infinite-layer SrCuO2; LDA; calculated band gap 0.0 eV; vs observed: SrCuO2 (Cmcm): optical gap = 1.42 eV (roughly, for light polarised along the Cu–O chains, at 300 K, by optical absorption and photoreflectance, on a single crystal)